Computed values

formula & space group & system & functional & remark & result & measured \\
\hline
damiaoite (PtIn2) & - & (111)-oriented surface, 3.7 Å film & PBE & doubtful: it includes the strain energy of another functional's geometry & surface energy γ 0.7 J m-2 & - \\
orthorhombic ordered AlAs0.25P0.5Sb0.25 & Amm2, #38 & - & PBE & doubtful & static dielectric constant ε_0 12 & - \\
Ge5HfN8 & I-4 & Sb substituting for Ge (site 2 of 2), 1 in 10 & r²SCAN & - & ΔE_sub 2.4 eV & - \\
cubic CaB6 & Pm-3m, #221 & - & PBE & - & V/N 10 Å^3/atom & volume = 10.21 Å³/atom (diffraction) \\
orthorhombic NiSn4 & Ccce, #68 & - & PBEsol & - & mass per unit volume 7.983 g cm⁻³; average nearest-neighbor distance 2.690 angstrom; cell length a 6.247 angstrom; unit-cell edge length b 11.39 angstrom; length of lattice vector c 6.238 angstrom; mean nearest-neighbour (NN) distance of nickel for a coordination number of 8 2.699 angstrom & - \\
ScCl3 & - & freestanding sheet & PBEsol & - & calculated energy gap 3.9 eV & - \\
trigonal Ca6As3BrCl2 & P31m, #157 & - & PBEsol & - & electron band mass 0.30 m₀ & - \\
tetragonal WCrN2(110) & I4mm, #107 & 7.8 Å film & LDA & doubtful & work function 4.2 eV & - \\
orthorhombic ordered Ga0.25Al0.75N & C222, #21 & neutral Ga vacancy (V_{Ga}), under -2.4% of biaxial strain in the (110) plane ({100} on the underlying cubic axes), 32-atom cell, from the pure elements & PBEsol & - & ΔE_f 7.6 eV & - \\
trigonal InBP2(11-20) & P3m1, #156 & 7.3 Å film & LDA & - & E_vac − E_CBM 4.5 eV & - \\
HfZrTi2Si8 & C222 & neutral Si vacancy (next to 2 Hf, 9 Si and 3 Ti), 36-atom cell & PBEsol & - & electronic density of states near the Fermi level (within about 0.4 eV) 0.425 states/eV per atom & - \\
orthorhombic PtPd5Si3(010) & Amm2, #38 & 22.4 Å film & PET-OMat-S (machine-learned potential) & - & surface energy γ 1.4 J m-2 & - \\